## MgAs2S6 (space group C2/m)
MACE-MPA-0 (machine-learned potential) results
min. optical phonon freq. at Γ (imag. as negative): 52.53 1/cm

## Mg2YbSb2 (space group P-3m1)
DFT-PBEsol results
min. optical phonon freq. at Γ (imag. as negative): 82.87 1/cm

## As2Se3 (arsenic selenide) (space group P-3m1), (0001)-plane biaxial strain: +2.4%
rev-vdW-DF2 results
min. optical phonon freq. at Γ (imag. as negative): 41.20 1/cm

## FeCr3Mo2 (space group R-3m)
DFT-PBEsol results
V/N: 12.4 Å³/atom

## MgCdSSe (space group Cm)
r2SCAN+D3(BJ)-ATM results
mean high-frequency relative permittivity: 4.852
isotropically averaged refractive index n(λ → ∞): 2.203

## NiRu (space group Pmmn)
HISS results
V/N: 11.8 Å³/atom

## Al2Zn2O5 (space group Ima2)
DFT-PBEsol results
V/N: 9.8 Å³/atom

## ZnAs (space group Pbca), at 4 GPa
DFT-HSE06 results
computed energy band gap: 1.06 eV
experimental value: ZnAs (Pbca) at ambient pressure: band gap 0.9 eV (diffuse reflectance)

## In3BAsSb3 (space group R3m)
DFT-PBEsol results
remark: without LO-TO splitting
highest-frequency Γ mode without LO–TO splitting: 521 1/cm

## A15 AuV3, (001)-plane biaxial strain: +2.4%
DFT-r2SCAN results
strain energy per atom: 20.29 meV/atom
average in-plane stress (σxx + σyy)/2 (tensile > 0): 9.121 GPa

## SnCa3Se4 (space group P4/mmm)
rVV10 results
V/N: 26.8 Å³/atom

## wurtzite GaP (space group P63mc), +1.5% biaxial strain in the (10-10) plane, other dimensions held
DFT-r2SCAN results
min. optical phonon freq. at Γ (imag. as negative): 84.25 1/cm
mean high-frequency relative permittivity: 9.344
isotropically averaged refractive index n(λ → ∞): 3.057
experimental value: unstrained GaP (F-43m): refractive index 3.31 (typical value); unstrained GaP (cubic, F-43m): electronic permittivity 9